At the DFT (r2SCAN) level, ScAgPb (P63/mmc) shows a volume of 22.0 Å³/atom.

At the r2SCAN+rVV10 level, Al2Sn2O5 (P21) shows a volume of 12.8 Å³/atom.

At the r2SCAN+rVV10 level, monoclinic Hg2OS (P21/c) shows a volume of 20.7 Å³/atom.

According to r2SCAN+U, monoclinic Cu3GeSi2O9 (P21/m) has a volume of 11.8 Å³/atom.

According to DFT (r2SCAN), cubic LaPO4 (P213) has a volume of 13.6 Å³/atom. Measurements on LaPO4 (P21/c) find a volume of 12.74 Å³/atom (diffraction).

According to optB86b-vdW, monoclinic Be2PdBr4Cl2 (C2/m) has a volume of 25.6 Å³/atom.

According to DFT (r2SCAN), TiMn2 (Cmcm) has a volume of 14.1 Å³/atom. When TiMn2 (P63/mmc) is measured, the volume is 13.38 Å³/atom (diffraction).

According to DFT (r2SCAN), Ga5C (C2) has a volume of 17.6 Å³/atom.

According to DFT (r2SCAN), Ca2YP (P4/nmm) has a volume of 33.2 Å³/atom.

According to DFT (r2SCAN), Lu3SnB (Pm-3m) has a volume of 22.9 Å³/atom.

According to DFT (r2SCAN), tetragonal Sc3Ni4Pd8In (I4/mmm) has a volume of 14.7 Å³/atom.

At the r2SCAN+rVV10 level, SnSb2O7 (Pnna) shows a volume of 11.6 Å³/atom.

At the r2SCAN+rVV10 level, trigonal ScNiAg3Bi3 (P3m1) (NSP calculation) shows a volume of 22.8 Å³/atom.

At the DFT (r2SCAN) level, Ag2Cu3O6 (C2/m) shows a volume of 11.9 Å³/atom.

According to DFT (r2SCAN), orthorhombic SrZnAl2S5 (Pna21) has a volume of 24.6 Å³/atom.

At the DFT (r2SCAN) level, monoclinic Ca3MoO5 (Cc) shows a volume of 13.1 Å³/atom.

According to r2SCAN+rVV10, monoclinic GeSeS3 (Pc) has a volume of 25.6 Å³/atom.

At the r2SCAN+rVV10 level, monoclinic CuRuO5 (P2/m) shows a volume of 10.8 Å³/atom.

At the DFT (r2SCAN) level, trigonal Hf3TaFe8 (P3m1) shows a volume of 14.3 Å³/atom.

At the hybrid DFT (HSE06) level, cubic HgCoF6 (Fm-3m) shows a volume of 17.5 Å³/atom.

According to r2SCAN+rVV10, phoenicochroite (Pb2CrO5) has a volume of 15.7 Å³/atom. Measurements on it find a volume of 16.03 Å³/atom (diffraction).

At the DFT (r2SCAN) level, trigonal Sr4ScO5 (P-3m1) shows a volume of 17.7 Å³/atom.

At the r2SCAN+rVV10 level, ZnGa2As2 (P3m1) shows a volume of 21.2 Å³/atom.

According to r2SCAN+rVV10, monoclinic Ta3SiBi2 (C2/m) has a volume of 21.9 Å³/atom.